Computed values

rev-vdW-DF2 predicts that a sheet of 2H-MoTe2 (space group P63/mmc) (1 layer) has an electron affinity χ of 3.96 eV. In experiments on MoTe2 (P63/mmc), the electron affinity is 4.14 eV (film, 5.6 nm, UPS valence edge combined with the Tauc gap). PBEsol gives SnO2 (tin(IV) oxide) (space group P3221, #154) a mean atomic volume of 16.4 Å³ per atom. In the lab, SnO2 (P42/mnm) shows a volume of 11.91 Å³/atom (diffraction).